{"formula": "Zn3Be2S2Se3", "sg": "R3m", "xc": "r2SCAN meta-GGA", "electron effective mass m* [mₑ]": 0.20}
{"formula": "SnCdAsSb", "sg": "Cc", "xc": "TM", "remark": "doubtful: it includes the strain energy of another functional's geometry", "E_form [eV atom⁻¹]": 0.00}
{"formula": "BeCd2ZnSe4", "sg": "R3m", "xc": "r2SCAN meta-GGA", "remark": "without LO-TO splitting", "maximum zone-center phonon frequency (no LO-TO splitting) [1/cm]": 528}
{"formula": "InAl3AsBi3", "sg": "Amm2", "xc": "PET-MAD-S 1.6 (machine-learned potential)", "atomic volume [Å3/atom]": 31.2}
{"formula": "InCs3Cl6", "sg": "R-3", "xc": "HSE06 hybrid DFT", "E_form [eV atom⁻¹]": -1.82}
{"formula": "Al2Mg2S3Te2", "sg": "P-3m1", "xc": "rVV10", "atomic volume [Å3/atom]": 24.6}
{"formula": "Mg3Mn3Se4Te2", "sg": "P3m1", "case": "+3% biaxial strain in the (0001) plane", "xc": "AM05+U", "remark": "not the ground state", "magnetic moment per atom [μB per atom]": 1.25}
{"formula": "Bi3AsS2Se4", "sg": "Cm", "xc": "r²SCAN+D3(BJ)", "electron effective mass m* [mₑ]": 0.28}
{"formula": "alpha′-Ag3In", "sg": "Pm-3m", "case": "+1% uniaxial strain along [111], other dimensions held", "xc": "PET-OMAD-S (machine-learned potential)", "ΔE vs. the undeformed cell [meV/atom]": 0.720, "uniaxial stress σ (positive in tension) [GPa]": 1.358}
{"formula": "ordered AlP0.25As0.5Sb0.25", "sg": "I-42m", "case": "+2% uniaxial strain along [100]", "xc": "DFT (PBEsol)", "computed lowest direct band-gap energy E_dir [eV]": 1.006}
{"formula": "Nb2TaHfC2", "sg": "P3m1", "case": "on the lattice of TiTaNb2C2", "xc": "r2SCAN meta-GGA", "(ρλ)_c [10⁻¹⁶ Ω m²]": 16.27}
{"formula": "Ga3CuAs2Se2", "sg": "P-4m2", "case": "at 3 GPa", "xc": "PET-MAD-S 1.6 (machine-learned potential)", "remark": "without LO-TO splitting", "maximum zone-center phonon frequency (no LO-TO splitting) [1/cm]": 282}
{"formula": "PbFeAg2S4", "sg": "Fmm2", "xc": "DFT (PBEsol)", "electronic density of states near the Fermi level (within about 0.4 eV) [states/eV per atom]": 0.480, "highest phonon frequency at q = 0 for the cell used in the calculation [1/cm]": 382.9, "max. atomic spin moment ms [Bohr magnetons]": 2.577}
{"formula": "scheelite-type MoPbO4", "xc": "r²SCAN+rVV10", "atomic volume [Å3/atom]": 14.7, "measured": "volume 14.88 Å³/atom (diffraction)"}
{"formula": "TiVC", "sg": "Pmn21", "xc": "HSE06 hybrid DFT", "remark": "doubtful: it includes the strain energy of another functional's geometry", "E_form [eV atom⁻¹]": -0.69}
{"formula": "GaAl3P3Sb", "sg": "P3m1", "xc": "DFT (PBEsol)", "bulk modulus K [GPa]": 74}
{"formula": "ordered Mg0.5Cd0.5Se", "sg": "P-4m2", "case": "+1.5% biaxial strain in the (100) plane, other dimensions held", "xc": "DFT (PBEsol)", "computed lowest direct band-gap energy E_dir [eV]": 1.203}
{"formula": "BiAlO4", "sg": "Cmmm", "xc": "HSE06 hybrid DFT", "E_form [eV atom⁻¹]": -1.70}
{"formula": "ZnPtYLa", "sg": "Amm2", "xc": "PET-MAD-S 1.6 (machine-learned potential)", "E_form [eV atom⁻¹]": -0.85}
{"formula": "CuNi", "sg": "Pm-3m", "case": "on the lattice of PdCu", "xc": "r2SCAN meta-GGA", "magnetic moment per atom [μB per atom]": 0.23}
{"formula": "PtTi2S4Se2", "sg": "P3m1", "xc": "r²SCAN+D3(BJ)", "cell parameter a [Å]": 3.503, "c-axis lattice parameter [Å]": 17.05, "ρ [g/cm^3]": 5.286, "average distance from each atom to its closest neighbor [Å]": 2.439}
{"formula": "IrOsSrSe6", "sg": "P312", "xc": "DFT (PBEsol)", "lowest Γ-point phonon frequency excluding acoustic modes (imaginary reported as negative) [1/cm]": -43.67}
{"formula": "OsPbF6", "sg": "R-3", "xc": "HSE06 hybrid DFT", "magnetic moment per atom [μB per atom]": 0.25}
{"formula": "RhMnTiGe", "sg": "F-43m", "xc": "vdW-DF3-opt2", "remark": "without LO-TO splitting", "maximum zone-center phonon frequency (no LO-TO splitting) [1/cm]": 258}